PBEsol predicts that ScNiGa [Imma] has a calculated electronic band gap of 0.0 eV.
HSE06 gives B2 RhAl [Pm-3m] a calculated electronic band gap of 0.0 eV.
HSE06 predicts that β-RbCuC2 has a calculated electronic band gap of 3.0 eV.
r2SCAN predicts that Nb6GeSb [No. 200] (superlattice period 1 + 1) has a calculated electronic band gap of 0.0 eV.
HSE06 gives Zr2NbVC2N2 [P2/m] (2 + 2 superlattice) a calculated electronic band gap of 0.0 eV.
rev-vdW-DF2 predicts that 1T-VSeS (superlattice period 1 + 1) has a calculated electronic band gap of 0.0 eV.
HSE06 gives Sc2C3N6 [No. 12] a calculated electronic band gap of 2.9 eV.
HSE06 predicts that AlSb [No. 136] has a calculated electronic band gap of 1.3 eV. Measurements on AlSb (F-43m) find a band gap of 1.6 eV.
rVV10 gives SiGeS4 [No. 164] (superlattice period 1 + 1) a calculated electronic band gap of 0.6 eV.
TASK predicts that YbPd2Pt [No. 123] (remark: 4f levels left out) has a calculated electronic band gap of 0.0 eV.
TPSS gives Hf6GeBi2 [No. 174] a calculated electronic band gap of 0.0 eV.
HSE06 predicts that ZrTiCo4 [No. 216] has a calculated electronic band gap of 0.0 eV.